Computed values

We ran PBE+U on MgPtVO4 in Imma, #74 and found that its magnetic moment is 0.22 μB per atom.
We ran r²SCAN on corundum V2O3 and found that its magnetic moment is 0.51 μB per atom.
We ran PBE+U on SrFeGe2O6 in C2/c, #15 and found that its magnetic moment is 0.40 μB per atom.
We ran PBE on MoZr2VN4 in P4mm, #99 (at the lattice parameters of HfZr2VN4) and found that its magnetic moment is 0.13 μB per atom.
When HfTi2MoO8 in Imm2, #44 is calculated with PBEsol, the magnetic moment is 0.17 μB per atom.
When Mn2IrPd in C2/m, #12 is calculated with TPSS, the magnetic moment is 0.00 μB per atom.
When a 2D form of NbTiS4 is calculated with r²SCAN, the magnetic moment is 0.17 μB per atom.
When Na4IrO4 in I4/m, #87 (-2.4% uniaxial strain parallel to [110]) is calculated with LDA, the magnetic moment is 0.27 μB per atom.
We ran PBE on TiAu2 in I4/mmm, #139 ((001) in-plane biaxial strain of +0.8%) and found that its magnetic moment is 0.10 μB per atom.
We ran PBEsol on Fe3CoNi in Fmm2, #42 ((100) in-plane biaxial strain of -2.4%) and found that its magnetic moment is 1.95 μB per atom.
When MnFeCo3Ni3 in R-3m, #166 is calculated with PBEsol, the magnetic moment is 1.40 μB per atom.
When L12 Pd3Fe is calculated with WC, the magnetic moment is 1.08 μB per atom. Measurements on Pd3Fe (Pm-3m) find a saturation moment per atom of 1 μB (Cu3Au type, approximate value).
When double perovskite Ba2CoWO6 ((001) in-plane biaxial strain of +0.75%) is calculated with r2SCAN+rVV10, the magnetic moment is 0.30 μB per atom. In the lab, unstrained Ba2CoWO6 (Fm-3m) shows a saturation moment per atom of 0.21 μB (in a saturating field, 1.6 K, pulsed-field magnetization).
We ran RPBE on Mn3Co3Sn2 in P-4m2, #115 and found that its magnetic moment is 1.50 μB per atom.
When NiClI in R3m, #160 is calculated with LDA, the magnetic moment is 0.58 μB per atom.
When KLaRu2O6 in Imm2, #44 is calculated with HSE06 (remark: doubtful: a missing or small moment may come from starting with too little spin, or none), the magnetic moment is 0.00 μB per atom.
We ran PBE on rutile VO2 in P42/mnm (+1% uniaxial strain along [100]) and found that its magnetic moment is 0.33 μB per atom.
When B20 MnSi is calculated with LDA, the magnetic moment is 0.37 μB per atom. In experiments on it, the saturation moment per atom is 0.2 μB (magnetization measurement).
We ran PBE on MnFePtNi in Pmmm, #47 and found that its magnetic moment is 1.78 μB per atom.
When B2 NiMn in Pm-3m, #221 is calculated with PW91, the magnetic moment is 2.17 μB per atom.
When ilmenite CoMnO3 is calculated with PBE+U, the magnetic moment is 0.00 μB per atom. As measured, it has a saturation moment per atom of 0.144 μB (ilmenite, extrapolated to 0 K and infinite field).
We ran LDA on Mo3VTe8 in P-6m2, #187 ((0001) in-plane biaxial strain of -1.5%) and found that its magnetic moment is 0.06 μB per atom.
We ran PBE on HfCo2 in Fd-3m, #227 (at the lattice parameters of TiCo2) and found that its magnetic moment is 0.00 μB per atom.
We ran LDA on Cr2AlBi in P21, #4 ((001) in-plane biaxial strain of +1%) and found that its magnetic moment is 0.45 μB per atom.
We ran PBE on Sr2FeVO6 in P4/mmm and found that its magnetic moment is 0.29 μB per atom.
We ran rSCAN on Hf2ZrCr2N5 in I4/mmm, #139 (at the lattice parameters of Hf2ZrTi2N5) and found that its magnetic moment is 0.60 μB per atom.
We ran PBE on Be2CrCo in Fm-3m, #225 and found that its magnetic moment is 0.68 μB per atom.
We ran optB88-vdW on MnFeCoGa in F-43m, #216 and found that its magnetic moment is 0.76 μB per atom. As measured, it has a saturation moment per atom of 0.8025 μB (5 K, SQUID magnetometry).
When CdCr3Ni8O16 in P-4m2 is calculated with r²SCAN, the magnetic moment is 0.71 μB per atom.
When Li2PtMnF7 in Imma, #74 is calculated with PBE+U, the magnetic moment is 0.43 μB per atom.
When HgCoF4 in Pbcn, #60 is calculated with PBE+U, the magnetic moment is 0.00 μB per atom.
When Fe4Mn in R-3m, #166 (P = 4.5 GPa) is calculated with vdW-DF-cx, the magnetic moment is 0.57 μB per atom.